PBE0 run on L12 Cu3Pd in Pm-3m finished: a = 3.712 Å [measured: a = 3.7 Å (L1_2 (AuCu3 type), composition approximate)]
BLYP run on tetragonal Cs2Hg6S7 in P4_2nm finished: mean atomic volume = 31.9 Å3/atom [measured: volume = 27.62 Å³/atom (215 K, diffraction)]
r2SCAN+rVV10 run on defect chalcopyrite cadmium indium telluride finished: cohesive energy per atom = 2.85 eV/atom
DD-RSH-CAM with spin-orbit coupling run on orthorhombic N8Si5Sr2 in Pmn2_1, r²SCAN-relaxed geometry finished: theoretical smallest direct band-gap energy E_g,dir = 5.37 eV [measured: optical gap = 4.68 eV (at an unstated temperature, by diffuse reflection, on a powder)]
vdW-DF-cx run on orthorhombic AgCd2GaS4 in Pmn2_1 finished: a = 8.112 Å, unit-cell edge length b = 6.891 Å, c-axis lattice parameter = 6.605 Å [measured: a = 8.139, b = 6.939, c = 6.601 Å (293 K, diffraction, on the paper's own axes)]
RPBE run on monoclinic NiSO4·H2O in C2/c finished: polycrystalline shear modulus G = 29.7 GPa, aggregate Young's modulus = 74.5 GPa, Poisson's ratio (polycrystalline average) = 0.256, elastic stiffness c11 = 116 GPa, elastic stiffness c12 = 51.7 GPa, elastic stiffness c13 = 25.8 GPa
r2SCAN+D4 run on tetragonal barium manganese arsenide (BaMn2As2) in I4/mmm finished: v_L = 4.03 km s⁻¹, transverse sound velocity = 2.33 km s⁻¹, Debye temperature (Θ_D) = 269 K [measured: Debye temperature = 246 K (tetragonal ThCr2Si2-type, calorimetric, low-temperature heat capacity)]
r²SCAN run on linnaeite (tricobalt tetrasulfide) finished: E_form = -0.54 eV/atom [measured: formation enthalpy = -359.2 kJ/mol, or -0.5318 eV/atom (298 K)]